DFT results

[r2SCAN+rVV10] NiMo₃B₃ (No. 63): ρ = 8.82 g/cm3, E_hull (compound itself excluded from the hull) = -3 meV atom⁻¹, energy of cohesion = 6.50 eV/atom, DOS at E_F = 0.35 per eV per atom
[DFT (PBE)] CaPdPb (P-62m): E_f = -0.62 eV/atom
[at 0 K, PBEsol] tetragonal SiS2 (I-42d): maximum r_ij^S = 3.16 pm/V, maximum clamped electro-optic figure of merit n³r = 40.9 pm/V, max. n³r^S/ε (ε parallel to the field) = 5.26 pm/V
[DFT (r2SCAN)] TiAgF₅ (No. 71): cell volume per atom = 15.8 Å3/atom
[DFT (r2SCAN)] Ti₂BC (No. 164): E_f = -0.94 eV/atom
[r2SCAN+rVV10, averaged at 300 K] naphthalene (C₁₀H₈): direction-averaged hole mass = 3.57 m_0
[r2SCAN+rVV10] NaGe₃P₃ (No. 26): cell volume per atom = 22.3 Å3/atom; vs experiment: volume 22.51 Å³/atom (93 K, diffraction)
[DD-r2SCANH with spin-orbit coupling] InZnPS (No. 31): DD-r2SCANH minimum direct gap minus fundamental gap = 0.00 eV
[r2SCAN+rVV10] ZrRb₂Br₆ (No. 225): E_f = -1.86 eV/atom
[DFT (r2SCAN)] Ti2TcIn (P4/mmm): r2SCAN product λ⟨ω²⟩ of EPC constant and mean square phonon frequency = 124 meV², logarithmic moment ω_log of the Eliashberg spectral function at the r2SCAN level = 21.9 meV, thermodynamic critical field H_c at 0 K = 0 mT
[DFT (r2SCAN)] Cs2SrPbF6 (R-3): ρ = 5.12 g/cm3, E_hull (compound itself excluded from the hull) = 13 meV atom⁻¹, energy of cohesion = 4.31 eV/atom
[phonons alone in PBEsol, at 300 K] La3CuAl3Ge2 (P-62m): electron MFP at 300 K = 3.1 nm
[hybrid DFT (HSE06)] AlBe₃AgS₅ (No. 157): calculated direct gap E_g^dir = 3.36 eV
[DFT (r2SCAN)] AgThSbO (No. 129): net spin moment = 0.00 μB/atom
[hybrid DFT (HSE06)] sphalerite (zinc(II) sulfide): cell volume per atom = 20.0 Å3/atom; vs experiment: volume 19.84 Å³/atom (diffraction)
[isotropic Eliashberg theory in PBEsol] AlB2-type zirconium boride (No. 191): isotropic Migdal–Eliashberg critical temperature = 0.0 K